Sn₂MnTa₆ (P6̄2m) | r²SCAN | V/N 18.0 Å^3/atom
Ga₃ZnSr₄ (Pmm2) | r²SCAN | V/N 31.1 Å^3/atom
LaMgPdGe2 (I-4m2) | r²SCAN | V/N 20.3 Å^3/atom
ZnIrZr (Cmcm) | r²SCAN | V/N 17.0 Å^3/atom
BiY₂ (Pnma) | r2SCAN+rVV10 | V/N 29.6 Å^3/atom
YC2 (C2/m) | r²SCAN | V/N 13.2 Å^3/atom; vs experimental value: YC2 (I4/mmm): volume 13.95 Å³/atom (diffraction)
Ga₂Rh₄VMg (P4/mmm) | r²SCAN | V/N 13.8 Å^3/atom
Bi₆Au₂Pd (P2₁/c) | r2SCAN+rVV10 | V/N 26.5 Å^3/atom
In₆Sr₂RaO₁₂ (P6̄) | r²SCAN | V/N 13.8 Å^3/atom
C11H15ClN2O3S (P-1) | r2SCAN+rVV10 | V/N 9.4 Å^3/atom
Ba2Cu3O4F2 (I4/mmm) | r²SCAN | V/N 14.7 Å^3/atom
C10H13N3O3 (P21) | r2SCAN+rVV10 | V/N 8.5 Å^3/atom
GaScYGe (Amm2) | r²SCAN | V/N 21.4 Å^3/atom
Sr₃GeBr₂ (Immm) | r2SCAN+rVV10 | V/N 33.3 Å^3/atom
Cu2MgTiSe4 (I-42m) | r²SCAN | V/N 22.8 Å^3/atom
Al₂Pd₂Y (P4/nmm) | r²SCAN | V/N 18.4 Å^3/atom
CaYSn6 (P4/mmm) | r²SCAN | V/N 26.2 Å^3/atom
W₂ScLiO₈ (C2/c) | r²SCAN | V/N 11.3 Å^3/atom
Rb₆OBr₄ (R3̄c) | r2SCAN+rVV10 | V/N 35.8 Å^3/atom; vs experimental value: volume 36.95 Å³/atom (diffraction)
AgZr4S8 (R-3m) | r²SCAN | V/N 23.3 Å^3/atom
FePdPt2 (R3m) | r²SCAN | V/N 14.6 Å^3/atom
Ac₃YRb₄Se₈ (R3̄m) | r2SCAN+rVV10 | V/N 34.5 Å^3/atom
InScSr (P4/nmm) | r²SCAN | V/N 32.4 Å^3/atom
InHgIBr₄ (C2/m) | r2SCAN+rVV10 | V/N 42.0 Å^3/atom